Pa2CoSb4 (space group No. 115) was studied in r2SCAN+rVV10, where its magnetization M equals 0.00 Bohr magnetons per atom. Within r²SCAN, Gd2NiPd3Sn2 (space group No. 224) is found to have a magnetization M of 0.00 Bohr magnetons per atom. Tl2MnSnTe4 (space group No. 121) was studied in r2SCAN+rVV10, where its magnetization M equals 0.00 Bohr magnetons per atom. ZrPtC (space group No. 216) was studied in HSE06, where its calculated E_g (direct) equals 0.29 eV. Ba3Ti2O7 (space group No. 42) was studied in r²SCAN, where its volume equals 14.4 Å^3/atom. Within HSE06, CuBS3 (space group No. 9) is found to have a calculated E_g of 1.14 eV. Within r²SCAN, strontium disilicide (space group No. 131) is found to have a mass per unit volume of 3.47 g/cc, an E_hull (compound itself excluded from the hull) of 47 meV per atom, a cohesive energy (E_coh) of 4.09 eV per atom and a density of states at the Fermi level of 0.25 per eV per atom. Experimentally, SrSi2 (phase not stated) has a density of 3.35 g/cm³ (cubic). Y2Ni2In (space group No. 65) was studied in GGA-PBE, where its volume equals 20.7 Å^3/atom. CaAuPb (space group No. 62) was studied in r²SCAN, where its energy span of the middle 80% of the occupied gold d-projected density of states equals 1.47 eV. Within r²SCAN, CsScMgSb2 (space group I-4m2) is found to have a mass per unit volume of 4.05 g/cc, an E_hull (compound itself excluded from the hull) of 29 meV per atom and a cohesive energy (E_coh) of 3.17 eV per atom. Within r2SCAN+rVV10, TiOsSb (space group No. 129) is found to have a heat of formation of -0.32 eV per atom. Within GGA-PBE, Ta5RuB4 (space group No. 25) is found to have a magnetization M of 0.00 Bohr magnetons per atom. Within GGA-PBE, V5W7Os4 (space group P2) is found to have a volume of 14.9 Å^3/atom. Within r²SCAN, SrCaRu4As4 (space group No. 123) is found to have a heat of formation of -0.75 eV per atom. Within GGA-PBE, K4GeO4 (space group C2/c) is found to have a mass per unit volume of 2.78 g/cc, an E_hull (compound itself excluded from the hull) of -62 meV per atom and a cohesive energy (E_coh) of 3.83 eV per atom. Within GGA-PBE, Ca2LuRh2 (space group No. 71) is found to have a heat of formation of -0.50 eV per atom. Ni2Be9B (space group No. 160) was studied in r²SCAN, where its heat of formation equals -0.07 eV per atom. Ca2PH (space group No. 166) was studied in r2SCAN+rVV10, where its volume equals 21.6 Å^3/atom. KCuCr2Se4 (space group No. 5) was studied in r²SCAN, where its heat of formation equals -0.82 eV per atom. Within r2SCAN+rVV10, alumina trihydrate (space group No. 1) is found to have a heat of formation of -1.91 eV per atom. In the lab, Al(OH)3 (amorphous) shows a formation enthalpy of -304.2 kcal/mol (298 K). Li2WTcO6 (space group No. 146) was studied in r²SCAN, where its magnetization M equals 0.00 Bohr magnetons per atom. Nb2VO4 (space group P-3m1) was studied in HSE06, where its calculated E_g equals 0.79 eV. LiBe5H11 (space group No. 20) (compare: mixture) was studied in BEEF-vdW against the same mixture, where its ΔE vs. competing-phase mixture (BEEF-vdW) equals 12 meV per atom. cobalt metaborate (space group No. 15) was studied in r2SCAN+U, where its magnetization M equals 0.00 Bohr magnetons per atom. Within HSE06, AuBe2N (space group No. 122) is found to have a calculated E_g of 0.00 eV. Within r2SCAN+U+rVV10, Ti2NbCl6 (space group P-31m) is found to have a calculated E_g of 1.47 eV. NaLaGe (space group No. 62) was studied in r²SCAN, where its mass per unit volume equals 4.77 g/cc, its cohesive energy (E_coh) equals 3.54 eV per atom and its density of states at the Fermi level equals 0.03 per eV per atom. Within HSE06, CsTaS3 (space group No. 33) is found to have a calculated E_g of 1.15 eV. rubidium tellurate (space group No. 82) was studied in r²SCAN, where its mass per unit volume equals 3.36 g/cc, its E_hull (compound itself excluded from the hull) equals 104 meV per atom and its cohesive energy (E_coh) equals 3.57 eV per atom. ScHCl2 (space group P63/mmc) was studied in r²SCAN, where its heat of formation equals -1.84 eV per atom. Within r2SCANh, wurtzite-stannite Cu2MgSiS4 is found to have a calculated E_g (direct) of 2.97 eV, a mass per unit volume of 3.42 g/cc and an E_hull (compound itself excluded from the hull) of -18 meV per atom. Measurements on Cu2MgSiS4 (Pmn21) find a band gap of 3.2 eV (powder, UV/Vis/NIR diffuse reflectance) and a density of 3.392 g/cm³ (orthorhombic, from X-ray cell). Within r2SCAN+U+rVV10, potassium tetrachlorochromate(II) (space group No. 14) is found to have a maximum local magnetic moment of 3.44 Bohr magnetons, a saturation magnetisation μ_0M_s of 0.00 T and an energy gain of the FM state over the most stable alternative spin configuration of -1 meV per magnetic atom.